DFT results

Within DFT-LDA, HfMo$_{2}$N$_{3}$ [P6$_{3}$/mmc, #194] is found to have a computed band gap of 0.0 eV.
Within PBE0@PBE, SnGeSi$_{6}$ [P1, #1] (ordered P1 structure with 67% unlike-atom pairs) is found to have a computed band gap of 1.5 eV.
Within r2SCAN meta-GGA, CoRuAl [F-43m] is found to have a computed band gap of 0.0 eV.
Within HSE06@PBE, CdZn5STe5 [P3m1] is found to have a computed band gap of 1.0 eV.
HfZrSi$_{2}$O$_{8}$ [P-4m2, #115] was studied in LAK, where its computed band gap equals 4.0 eV.
WMoSe$_{4}$ [P-6m2, #187] was studied in rSCAN, where its computed band gap equals 0.9 eV. In experiments on Mo0.5W0.5Se2 (monolayer, P63/mmc), the optical gap is 1.65 eV (monolayer, 12 K, photoluminescence).
Within DFT (PBEsol), KRu4O8 [I4/m] (-0.5% uniaxial strain along [001]) is found to have a computed band gap of 0.0 eV.
Within PBE+rVV10L, SrGaGeH [P3m1, #156] (-1% biaxial strain parallel to (10-10)) is found to have a computed band gap of 0.3 eV.
Within revTPSS, Si$_{4}$GeSn$_{3}$ [P2, #3] is found to have a computed band gap of 0.0 eV.
Within DFT (PBE), ZrTi$_{3}$Si$_{3}$Ge [Pm, #6] (+0.8% biaxial strain parallel to (001)) is found to have a computed band gap of 0.0 eV.
Within HSE06 hybrid DFT, SnGeBi$_{2}$Te$_{5}$ [P1, #1] (ordered P1 structure with 56% unlike-atom pairs) (remark: doubtful: the k-points may have missed a band edge, or a crossing of bands) is found to have a computed band gap of 0.6 eV.
Within WC, L12 Fe3Ga [Pm-3m] (-1.5% uniaxial strain along [001]) is found to have a computed band gap of 0.0 eV.
Mg$_{2}$SSe [Ima2, #46] was studied in DFT (PBE), where its computed band gap equals 2.7 eV.
Within DFT (PBE), In$_{3}$GaN$_{4}$ [P-43m, #215] is found to have a computed band gap of 0.0 eV.
zinc-blende CdTe (-1% [111] uniaxial strain) was studied in DFT (PBE), where its computed band gap equals 0.6 eV. In the lab, unstrained CdTe (F-43m) shows a band gap of 1.5 eV (bulk).
Within HSE06 hybrid DFT, ScInO$_{3}$ [R32, #155] is found to have a computed band gap of 4.5 eV.
Within GW (G₀W₀@PBE), cubic SrF2 [Fm-3m] is found to have a computed band gap of 10.2 eV.
KNaVF$_{6}$ [F-43m, #216] (-2% biaxial strain parallel to (001)) was studied in rSCAN (remark: doubtful: the run may have ended in a false, metastable or unconverged electronic or spin state), where its computed band gap equals 0.0 eV.
Within HSE06@PBE, LiAsF$_{6}$ [R-3, #148] is found to have a computed band gap of 7.8 eV.
WNiAl$_{3}$ [I4mm, #107] (pressurized to 10 GPa) was studied in rev-vdW-DF2, where its computed band gap equals 0.0 eV.
Within WC, PdCoOS [R3m, #160] is found to have a computed band gap of 0.0 eV.
Within TASK, anatase-type ZrO$_{2}$ [I4$_{1}$/amd, #141] is found to have a computed band gap of 5.1 eV. When ZrO2 (phase not stated) is measured, the band gap is 5.8 eV (gate oxide).
AlBN$_{2}$ [Cm, #8] ((001) biaxial strain, ε$_{∥}$ = +1%, ε$_{⊥}$ = 0) was studied in HSE06@PBE, where its computed band gap equals 3.7 eV.
TiO$_{2}$ [Fm-3m, #225] (at the lattice parameters of ZrO$_{2}$) was studied in DFT (PBE), where its computed band gap equals 0.9 eV. When unstrained TiO2 (anatase, I41/amd) is measured, the band gap is 3.2 eV (bulk).
Within vdW-DF2, Zr$_{2}$Mo$_{5}$CrN$_{8}$ [P2/m, #10] (pressurized to 6 GPa) is found to have a computed band gap of 0.0 eV.
Within DFT (PBE), SnNiPF [P4/mmm, #123] (pressurized to 8 GPa) is found to have a computed band gap of 0.0 eV.
Within optB88-vdW, Pb$_{8}$S$_{3}$Se$_{5}$ [Pm, #6] ((001) biaxial strain, ε$_{∥}$ = +1.6%, ε$_{⊥}$ = 0) is found to have a computed band gap of 0.5 eV.
Within GFN1-xTB (tight binding), Si7Ge [Cm] is found to have a computed band gap of 0.3 eV.
Within r2SCAN+rVV10, RuIrSi4 [R-3m] is found to have a computed band gap of 0.0 eV.
La$_{2}$O$_{3}$ [P6/mmm, #191] (-2% biaxial strain parallel to (0001)) was studied in HSE06@PBE, where its computed band gap equals 2.8 eV. Experimentally, unstrained La2O3 (P-3m1) has a band gap of 5.5 eV (optical edge).
Within DFT (PBE), Sn$_{2}$Si$_{2}$CGe$_{3}$ [R3m, #160] ((0001) biaxial strain, ε$_{∥}$ = -3%, ε$_{⊥}$ = 0) is found to have a computed band gap of 0.0 eV.
Within r2SCAN meta-GGA, S [P3$_{2}$21, #154] is found to have a computed band gap of 2.5 eV. Experiment gives S (Fddd) a band gap of 2.5 eV.